Simulation summary

RbNaCdS2 (I-4m2) was studied in r²SCAN, where its hole mass (harmonic mean over directions) equals 0.910 m_e.
HfV3B8 (P6/mmm) was studied in HSE06, where its calculated band gap equals 0.0 eV.
Within r2SCAN+SOC, Ba3As2P4N8O6 (P-1) (+1.2% axial strain in the [001] direction) is found to have a volume of 14 Å³/atom.
AgAu (P4/nmm) (keeping the AgIn lattice) was studied in PBEsol, where its resistivity times mean free path, ρλ (along c) equals 11.76 10⁻¹⁶ Ω m².
ScZrRuFe (F-43m) was studied in HSE06, where its lowest optical phonon at the zone centre (negative if imaginary) equals 200.9 cm⁻¹.
Measurements on Ba2SiO4 (Pnma) find a formation enthalpy of -2287.8 kJ/mol (298 K). Within PBEsol, barium orthosilicate (Ba2SiO4) (P2_1/m) is found to have an energy of formation of -3.0 eV/atom.
Rb2Li4PSb (Pmm2) (on the lattice of Cs2Li4PSb) was studied in PBEsol+D4, where its lowest optical phonon at the zone centre (negative if imaginary) equals 35.57 cm⁻¹.
Within r2SCAN+SOC, In2Ga3BP6 (Pmm2) (keeping the In2Ga3BAs6 lattice) is found to have a calculated smallest direct gap of 0.667 eV.
Within PBEsol, Pb2SnSTe2 (P3m1) (pressure: 6 GPa) (remark: without LO-TO splitting) is found to have a top optical phonon of 200 cm-1.
Measurements on MoTe2 (P63/mmc) find a smallest direct gap of 1.06 eV (roughly, as the A exciton's energy, at an unstated temperature, by spectroscopic ellipsometry, on exfoliated multilayer flakes). Within HSE06, molybdenum ditelluride (MoTe2) (P6_3mc) is found to have a calculated smallest direct gap of 1.503 eV.
ZnCd2C3N6 (C2/m) (under biaxial strain of +2% in the (010) plane, other dimensions fixed) was studied in HSE06+BSE, where its refractive index at 589 nm with excitons equals 2.191.
Sc4LiMg (P-1) was studied in mBEEF (remark: doubtful: it includes the strain energy of another functional's geometry), where its energy of formation equals 0.0 eV/atom.
Within r²SCAN, MgSiPAs (I2_12_12_1) (remark: without LO-TO splitting) is found to have a top optical phonon of 464 cm-1.
Ba2HfSe4 (I4/mmm) (ε_biax = +1.5% in the (001) plane) was studied in HSE06, where its strain normal to the (001) plane equals -0.835 %.
In3Al2PAs4 (R3m) was studied in HSE06, where its volume equals 26 Å³/atom.
BaCu2P2 (I4/mmm) was studied in PBEsol, where its calculated band gap equals 0.0 eV.